ThFe4Co (space group P-6m2) was studied in r2SCAN, where its largest atomic moment equals 2.74 μB, its magnetisation equals 1.39 T, its size of the spin polarisation at Fermi level equals 56 % and its lead of parallel spins over the best other order equals 90 meV per magnetic atom.

Within HSE06 with spin-orbit coupling where it matters, averaged at 300 K, over all directions, ordered ZnTe0.875Se0.125 (space group P-42m) is found to have a mean hole mass in HSE06 of 0.48 mₑ.

Within r2SCAN+rVV10, PtC2O4N3H8Cl2 (space group P-1) is found to have a bulk modulus of 22 GPa.

Interstitial C in Sc3Pt7Si4 (space group C2/m) was studied in r2SCAN, where its binding energy of one added C atom equals -2.33 eV, its volume that one added C atom takes up equals 7.2 Å³ and its change of the cell's net moment with one C atom added equals 0.00 μB.

ScPdGa (space group Pnma) was studied in r2SCAN, where its shear modulus equals 36 GPa and its Young's modulus equals 97 GPa.

Within HSE06, KYS2 (space group R-3m) is found to have a calculated least direct gap of 4.07 eV.

Within r2SCAN, NaAg3O2 (space group Ibam) is found to have a density of 6.62 g/cm³, an energy above competing phases of -25 meV/atom and a cohesive energy of 3.13 eV/atom.

Within r2SCAN, from the Fermi surface, G-phase Ti6Co7Al16 is found to have a mean plasma frequency of 1.69 eV.

PbSb2O6-type SrSb2O6 was studied in r2SCAN, where its calculated band gap equals 3.7 eV. When it is measured, the band gap is 5.0 eV (powder, optical).

Within r2SCAN, ZnAlSbTe (space group Pmn2_1) is found to have a density of 4.89 g/cm³, an energy above competing phases of 9 meV/atom and a cohesive energy of 2.88 eV/atom.

Y5Sb3 (space group P6_3/mcm) (spin-unpolarized) was studied in r2SCAN+rVV10, where its energy of formation equals -1.1 eV per atom. In experiments on Y5Sb3 (P63/mcm), the formation enthalpy is -888.4 kJ/mol (powder, high-temperature direct synthesis calorimetry).

the Sc8N5(0001) surface (space group R-3m) was studied in r2SCAN+rVV10, where its surface energy equals 1.6 J/m².

the Th5Ge3(10-10) surface (space group P6_3/mcm) was studied in r2SCAN+rVV10, where its surface energy equals 1.5 J/m².

Within r2SCAN+rVV10, Ba4Bi2O (space group I4/mmm) is found to have an energy of formation of -1.7 eV per atom.

Within r2SCAN+U+rVV10, the 2H-CuAlO2(10-10) surface is found to have an ionization potential of 4.8 eV.

tetragonal TmAgTe2 was studied in HSE06 (remark: 4f levels left out), where its calculated band gap equals 1.4 eV.

RbNbOI4 (space group C2) was studied in r2SCAN, where its bulk modulus equals 9 GPa.

Sc2InSe (space group P4/nmm) was studied in r2SCAN, where its calculated band gap equals 0.0 eV.

NiTi6N4 (space group Cmcm) was studied in r2SCAN, where its bulk modulus equals 237 GPa.

Within r2SCAN+rVV10, the (01-1) surface of Tl3GeTe3 (space group P-1) is found to have a surface energy of 0.3 J/m².

Within r2SCAN, ordered Cd0.75Zn0.25Se (space group P-43m) is found to have an energy of formation of -0.8 eV per atom.

Within r2SCAN+U, Mg2VO4 (space group I4/mmm) is found to have a calculated least direct gap of 1.25 eV.

A neutral Ag vacancy in AgCdAlTe3 (space group P-4) was studied in r2SCAN+rVV10, where its change of the net moment by a vacancy equals 0.00 μB.

Within r2SCAN, the half-Heusler ZrPdSn(311) surface (remark: may be polar) is found to have a surface energy of 1.9 J/m².

Within HSE06, SrP3 (space group C2/m) is found to have a calculated band gap of 0.9 eV.

Within r2SCAN, Fe3CoAl4 (space group P4/mmm) is found to have a largest atomic moment of 2.19 μB, a magnetisation of 0.00 T, a size of the spin polarisation at Fermi level of 0.00 % and a lead of parallel spins over the best other order of -47 meV per magnetic atom.

Within r2SCAN, Al31WO48 (space group R3) is found to have a volume of 9 Å³ per atom.

Within r2SCAN, potarite (PdHg) (space group P4/mmm) is found to have a shear modulus of 36 GPa and a Young's modulus of 100 GPa.

Within RPBE, the Pd3Ge(101) surface (space group I4/mcm) is found to have a surface energy of 1.0 J/m².

Interstitial H in PrSF (space group P4/nmm) was studied in a hydrogen-like model (on r2SCAN+rVV10's band mass) (remark: a hydrogen-like estimate; 4f levels left out), where its defect's deepest level, from the nearer band edge equals 0.03 eV and its defect's donor level, below the conduction-band bottom equals 0.03 eV.

Within r2SCAN, the (01-1) surface of Li3TlNb8O22 (space group P1) is found to have a surface energy of 0.8 J/m².

Mg8Hg3CdSe12 (space group P1) was studied in HSEsol, where its net moment equals 0.0 μB per atom.